First-principles data

Ga₃MnBa (space group P4/mmm) by PBE0 (remark: doubtful) => calculated widest gap in the density of states around E_F 0.274 eV, calculated gap between the highest occupied and lowest unoccupied levels 0.274 eV
ordered PdGa₀.₂₅Al₀.₇₅ (space group R3), neutral N interstitial, 32-atom cell by r2SCAN => DOS within ~0.4 eV of E_F 0.222 states/eV per atom
AlTi₂HfN (space group Cmcm), neutral B interstitial, 30-atom cell by vdW-DF3-opt2 => DOS within ~0.4 eV of E_F 0.564 states/eV per atom
Al₈Sc₃La (space group P3m1), neutral missing Al atom (next to 6 Al, 2 La and 4 Sc), 36-atom cell, from the pure elements by r2SCAN => formation energy E_f 1.93 eV
Ga₄InCu₃Y₂ (space group C222), Sn on the Ga site (site 1 of 3), 1 in 12 by r2SCAN => unit-cell parameter a 5.807 Å, length of lattice vector b 5.822 Å, c 10.74 Å, average nearest-neighbor distance at the 4-coordinate dopant site 2.565 Å, volume change per atom 1.464 %
V (space group Im-3m), (111) surface, 12.0 Å film by r2SCAN => work function Φ 3.84 eV; vs experiment: V (bcc, Im-3m): work function 4.3 eV (photoelectric emission)
SnGe₂N₄ (space group Fd3̄m), neutral missing Sn atom, 28-atom cell, from the pure elements by PBEsol => formation energy E_f 7.49 eV
NiCoCaGe₂(100) slab (space group I4̄m2), 4.0 Å film by optB88-vdW => work function Φ 3.80 eV
Te₂SeSO₈ (space group Cm) by HSE06 => strong-absorption edge at α = 10 × 10⁴ cm⁻¹ 4.415 eV, reflectance R at λ = 589 nm 12.40 %, refractive index at 589 nm 2.087, extinction coefficient κ (λ = 589 nm) 0.000, refractive index at 193 nm 2.159, extinction coefficient κ (λ = 193 nm) 1.125
Ni₆Pt₃Co₅ (space group P3m1) by LDA => DOS within ~0.4 eV of E_F 1.309 states/eV per atom, spin polarisation of the electronic states near the Fermi level -58.55 %, highest spin moment of any atom 1.774 μB
chalcopyrite CuGaTe2 (space group I-42d), Ag substituting for Cu, 1 in 10 by RS-DDH => calculated widest gap in the density of states around E_F 1.048 eV, calculated gap between the highest occupied and lowest unoccupied levels 1.048 eV; vs experiment: undoped CuGaTe2 (chalcopyrite, I-42d): band gap 1.23 eV
triclinic CuWO4 (space group P-1) by r2SCAN0 (remark: not the ground state) => calculated gap between the highest occupied and lowest unoccupied levels 4.391 eV, highest spin moment of any atom 0.822 μB; vs experiment: ordered moment 0.67 μB (for Cu)
Zn₂HgMgSe₂S₂ (space group Cm) by SevenNet-l3i5 (machine-learned potential) => Hill shear modulus 18.11 GPa, Young's modulus (Voigt–Reuss–Hill average) 48.74 GPa, maximum phonon frequency at Γ (simulation cell) 327.0 1/cm, formation energy referenced to the Cm phases of MgHgZn₂Se₄ and MgHgZn₂S₄ -1.704 meV atom⁻¹, Poisson's ratio (Voigt–Reuss–Hill average) 0.345, aggregate compressional wave velocity V_P 3.942 km s⁻¹
Zn₂HgS₃ (space group R3), neutral missing Zn atom (site 2 of 2), 24-atom cell by PBEsol => calculated widest gap in the density of states around E_F 0.899 eV, calculated gap between the highest occupied and lowest unoccupied levels 0.000 eV
SbN₂Te₂ (space group P1̄), neutral missing Sb atom, 35-atom cell by MS1 => DOS within ~0.4 eV of E_F 0.247 states/eV per atom
AlPtCoMn(110) slab (space group F4̄3m), 6.3 Å film by GAM => magnetic moment 1.36 μ_B/atom
Pt₂TaSSe₅ (space group P3m1), neutral missing Se atom (site 5 of 5), 36-atom cell, from the pure elements by r2SCAN+D3(BJ) => formation energy E_f 1.97 eV
WBaN₃ (space group P1), C on the N site (site 5 of 6), 1 in 18 by PBEsol => calculated gap between the highest occupied and lowest unoccupied levels 0.057 eV
In₈N₂As₄BiSb (space group Cm) by r2SCAN => V/N 26.8 Å3/atom
BaKSb(112̄0) slab (space group P6₃/mmc), 8.9 Å film by HSE06 => ionization potential 3.01 eV
NbTeI₃ (space group P2/c), free-standing 2D crystal, 1 layer by LDA => calculated minimum direct energy gap 0.572 eV
In₅P₂As₂Sb (space group Cm), neutral H interstitial, 30-atom cell by r2SCAN => calculated widest gap in the density of states around E_F 0.207 eV, calculated gap between the highest occupied and lowest unoccupied levels 0.000 eV
Ni₃V (space group P6₃/mmc) by r2SCAN => calculated energy band gap 0.00 eV
CoSeBr (space group Pmmn), free-standing 2D crystal, 1 layer by TASK => magnetic moment 0.04 μ_B/atom